Calculated properties

At the GLLB-SC level, a (100)-oriented MgZn2S2Se surface (No. 119) (4.0-Å-thick slab) shows a calculated minimum direct energy gap of 4.678 eV.

According to HSE06, a (010)-oriented KNa2Cl3 surface (No. 71) (11.8-Å-thick slab) has a calculated minimum direct energy gap of 6.226 eV.

According to PW91, the (100) surface of MgZnTe2 (Pmn21) (4.5 Å film) has a calculated minimum direct energy gap of 3.082 eV.

According to HSE06@PBE, a two-dimensional (2D) nanosheet of In2SeS (No. 11) (2L) has a calculated minimum direct energy gap of 2.387 eV.

At the HSEsol level, 1T-tin(IV) selenide (No. 164) shows a calculated minimum direct energy gap of 1.467 eV. In the lab, SnSe2 (P-3m1) shows a smallest direct gap of 1.62 eV (CdI2 type, single crystal, 300 K, forbidden direct transitions, optical absorption edge).

At the HSE06@PBE level, a sheet of ZnGeBr6 (R3) (2 layers) shows a calculated minimum direct energy gap of 2.443 eV.

According to MS2, a (001)-oriented SiGe surface (No. 51) (film thickness: 22.0 Å, termination: H) has a calculated minimum direct energy gap of 1.001 eV.

According to HSE06@PBE, WMoSeTe3 (C2/m) has a calculated minimum direct energy gap of 1.447 eV.

At the HSE06@PBE level, MgCd2O3 (No. 156) shows a calculated minimum direct energy gap of 1.579 eV.

According to HSE06@PBE, CuPt-ordered InGaP2 has a calculated minimum direct energy gap of 1.398 eV. Experimentally, InGaP2 (R3m) has a band gap of 1.8 eV (CuPt-ordered, 298 K, approximate, spontaneously ordered sample).

According to PBE+D3(BJ), a (100)-oriented rutile germanium oxide surface (13.3-Å-thick slab) has a calculated minimum direct energy gap of 2.000 eV. In experiments on bulk GeO2 (rutile, P42/mnm), the optical gap is 5.35 eV (direct-allowed transition).

At the rev-vdW-DF2 level, a two-dimensional (2D) nanosheet of 3R-tungsten disulphide (5L) shows a calculated minimum direct energy gap of 1.655 eV. In the lab, bulk WS2 (3R, R3m) shows a smallest direct gap of 2.06 eV (77 K, A exciton transition energy, exciton binding not added).

According to HSE06@PBE, SnO (Pmn21) has a calculated minimum direct energy gap of 2.575 eV. Experiment gives SnO (P4/nmm) a smallest direct gap of 2.27 eV.

At the HSE06@PBE level, a sheet of Hf3S4Se2 (Cm) (1 layer) shows a calculated minimum direct energy gap of 1.887 eV.

According to HSE06@PBE, a two-dimensional (2D) nanosheet of Bi2Sb2SeTe5 (No. 12) (3L) has a calculated minimum direct energy gap of 0.608 eV.

According to PBE0@PBE, the (110) surface of SiO2 (I-4) (6.3 Å film) has a calculated minimum direct energy gap of 6.095 eV. In the lab, bulk SiO2 (P42/mnm) shows an optical gap of 8.75 eV (single crystal, 290 K, optical absorption threshold).

At the LDA level, a sheet of SnBiSbTe4 (R3m) (2 layers) shows a calculated minimum direct energy gap of 0.398 eV.

At the HSEsol level, a (110)-oriented α-tin(II) sulfide surface (7.6-Å-thick slab) shows a calculated minimum direct energy gap of 1.600 eV. In the lab, bulk SnS (orthorhombic, Pnma) shows a smallest direct gap of 1.3 eV (approximate).

According to HSE06@PBE, lanthanum triiodide (No. 148) has a calculated minimum direct energy gap of 4.886 eV.

At the r2SCAN level, a (110)-oriented Mg3ZnO4 surface (No. 123) (4.2-Å-thick slab) shows a calculated minimum direct energy gap of 3.415 eV.

According to HSE06, a (111)-oriented antifluorite dilithium selenide surface (No. 225) (13.7-Å-thick slab) has a calculated minimum direct energy gap of 4.024 eV.

According to HSE06@PBE, the (100) surface of cristobalite-type BAsO4 (I-4) (4.5 Å film) has a calculated minimum direct energy gap of 4.735 eV.

At the HSE06 level, the (11-20) surface of In2AlAs2Sb (P3m1) (8.7 Å film) shows a calculated minimum direct energy gap of 1.645 eV.

According to LDA, InGaAl2N4 (Cm) has a calculated minimum direct energy gap of 1.923 eV.

According to HSE06@PBE, a two-dimensional (2D) nanosheet of indium(II) selenide (No. 160) (3L) has a calculated minimum direct energy gap of 1.427 eV. Measurements on bulk InSe (rhombohedral, R3m) find a smallest direct gap of 1.35 eV.

At the HSE06@PBE level, a sheet of ZrSn3S8 (P2/m) (2 layers) shows a calculated minimum direct energy gap of 2.107 eV.

According to AM05, a (11-20)-oriented In2Ga2AlAs5 surface (No. 160) (8.3-Å-thick slab) has a calculated minimum direct energy gap of 1.362 eV.

According to HSE06, a (010)-oriented In3GaAs2Sb2 surface (No. 8) (11.0-Å-thick slab) has a calculated minimum direct energy gap of 1.095 eV.

According to vdW-DF, the (110) surface of Li3As (Fm-3m) (10.8 Å film) has a calculated minimum direct energy gap of 1.108 eV.

At the HSE06 level, a (11-20)-oriented wurtzite magnesium telluride surface (6.9-Å-thick slab) shows a calculated minimum direct energy gap of 3.507 eV. Experimentally, bulk MgTe (β, wurtzite, P63mc) has a band gap of 3.49 eV (direct).

According to r2SCAN, Be2BiI (No. 156) (remark: doubtful: the gap is so narrow that the bands may be crossed or inverted) has a calculated minimum direct energy gap of 0.133 eV.

At the PBE level, the (10-11) surface of TiO2 (P6222) (7.8 Å film) shows a calculated minimum direct energy gap of 3.621 eV. Experimentally, bulk TiO2 (anatase, I41/amd) has a smallest direct gap of 3.5 eV.